Compound; Symmetry; expt.; Method; Volume per atom [Å³/atom]
AgGaS2; I4/mcm; AgGaS2 (I-42d): volume 21.15 Å³/atom (diffraction); PET-OMat-S (machine-learned potential); 20.6
orthorhombic Hf2TaRh3Zn6; Cmm2; -; DFT-r2SCAN; 15.4
tetragonal TaMnNi6; P4/mmm; -; DFT-PBEsol; 11.4
tetragonal CsRbK2Na4Se4; I4mm; -; vdW-DF3-opt2; 30.2